PtAu (P4/mmm) by PBE (remark: without LO-TO splitting) -> highest phonon wavenumber at q = 0 (without LO–TO splitting) 166 cm^-1
wurtzite BP, pressure: 2.5 GPa by PET-MAD-S 1.6 (machine-learned potential) (remark: without LO-TO splitting) -> highest phonon wavenumber at q = 0 (without LO–TO splitting) 822 cm^-1 [expt.: BP (zinc blende, F-43m) at ambient pressure: highest zone-centre phonon 794 cm⁻¹ (300 K, Raman scattering)]